- MnPt2Al4 in R-3m: DFT (LDA) average volume per atom 14.4 Å^3/atom
- Cu3NiAl6 in Amm2: PET-OMat-S (machine-learned potential) average volume per atom 13.8 Å^3/atom
- C11H17NO3 in P1, ε = +1.5% along [001], all other strain components zero: HSE06+D3(BJ) calculated E_gap 5.68 eV
- Heusler FeCo2Ga, under 1.5 GPa: DFT (LDA) average volume per atom 10.7 Å^3/atom [experimental value: FeCo2Ga (Fm-3m) at ambient pressure: volume 11.80 Å³/atom (diffraction)]